DFT results

## BaHPO4·H2O (P1)
an optimally tuned hybrid with spin-orbit coupling results
calculated band-gap energy: 9.02 eV

## Ba3Rh2O7 (I4/mmm), double counting: following, kelvin: 600
PBEsol+DMFT at 600 K, paramagnetic results
calculated paramagnetic-phase band gap from dynamical mean-field theory: 0.0 eV
ratio of the DMFT effective mass to the band mass: 1.5
coefficient of the T-linear electronic heat capacity per formula unit in DMFT: 37.3 mJ/(mol K²)
DMFT long-time local moment along one axis in the paramagnetic state, maximum over sites: 0.4 Bohr magnetons
maximum root-mean-square z component of the instantaneous local moment in DMFT: 1.37 Bohr magnetons

## NaSr2LaSe4 (Cmmm)
DFT-HSE06 results
calculated band-gap energy: 2.95 eV

## MoO7P2 (P2_1)
r2SCAN+U results
mass density: 3.25 g cm⁻³
formation energy with respect to competing phases: -13 meV/atom

## cobalt trifluoride (P2_1/c), transition: Néel
r2SCAN+U fit to orders results
Curie-Weiss temperature from energy mapping: -613 K
spin-wave bandwidth (total-energy mapping method): 76 meV
magnon velocity from energy mapping: 25.9 km/s

## B3CoTa (Cmcm)
DFT-PBE results
calculated band-gap energy: 0.00 eV

## lanthanum titanium oxynitride (Pnma)
DFT-PBE results
calculated Eg^dir: 0.75 eV

## MnNNi3 (Pm-3m)
DFT-PBE results
E_form: 0.01 eV per atom

## MnTe (P4/nmm), transition: Néel
PBE force theorem, mean field results
mean-field Néel temperature from the magnetic force theorem: 1053 K

## CrCl2·2H2O (C2/m)
r2SCAN+U+rVV10 results
mass density: 2.35 g cm⁻³
formation energy with respect to competing phases: -5 meV/atom

## As2CeLi2Pt2 (R-3m)
DFT-r2SCAN results
cell volume per atom: 17.9 Å³/atom

## BMgNi2O5 (P2/m)
DFT-r2SCAN results
calculated band-gap energy: 0.00 eV

## Mg2IrH5 (Cmcm)
DFT-HSE06 results
calculated Eg^dir: 1.13 eV

## β-CrPO4 (Cmcm)
r2SCAN+U results
calculated Eg^dir: 2.92 eV

## CoMn3N (P-4m2)
DFT-PBE results
mass density: 7.31 g cm⁻³
formation energy with respect to competing phases: 36 meV/atom
cohesive energy Ec: 4.54 eV per atom
density of states at the Fermi level: 0.74 per eV per atom

## YbIn2S4 (Cccm)
DFT-r2SCAN results
bulk elastic modulus: 43 GPa

## CuGaPt2 (Fm-3m)
DFT-r2SCAN results
cell volume per atom: 13.9 Å³/atom

## Li4MgNi3O8 (R-3m)
r2SCANh results
calculated band-gap energy: 0.00 eV

## GdRh6Sb4 (P-6m2)
DFT-r2SCAN results
net magnetic moment μ: 0.00 μ_B/atom

## oxygen (Fmmm)
r2SCAN+D4 results
E_form: -0.07 eV per atom

## MgRuSi (P4/nmm)
DFT-r2SCAN results
bulk elastic modulus: 112 GPa

## Ba3Hf2O9Sn (P6_3/mmc)
DFT-r2SCAN results
E_form: -3.21 eV per atom

## GeP2Sr (Pna2_1)
DFT-HSE06 results
calculated band-gap energy: 2.02 eV

## BaP2Pd3Sn (R-3m), non-spin-polarized
r2SCAN+rVV10 results
mass density: 6.54 g cm⁻³
cohesive energy Ec: 4.31 eV per atom
density of states at the Fermi level: 0.244 per eV per atom

## FFe2O5P (Cc)
DFT-PBE results
calculated band-gap energy: 1.68 eV

## CdF10Hg4Pb2 (P4/nmm)
DFT-r2SCAN results
calculated band-gap energy: 2.46 eV

## AlCuP4Si2 (I-4), non-spin-polarized
DFT-r2SCAN results
mass density: 3.04 g cm⁻³
cohesive energy Ec: 4.20 eV per atom

## CsI3V (P6_3/mmc)
DFT-HSE06 results
calculated band-gap energy: 3.65 eV

## Hf3ZrCl4 (Pm)
r2SCAN+D4 results
mass density: 7.15 g cm⁻³
formation energy with respect to competing phases: 0 meV/atom
density of states at the Fermi level: 0.17 per eV per atom

## CaGdRuH6 (F-43m)
DFT-r2SCAN results
net magnetic moment μ: 0.81 μ_B/atom

## CoF4 (R-3)
r2SCAN+U results
cell volume per atom: 11.8 Å³/atom

## barium hexafluoroplumbate (R-3m)
r2SCAN+rVV10 results
cell volume per atom: 15.5 Å³/atom
lab value: volume 15.08 Å³/atom (diffraction)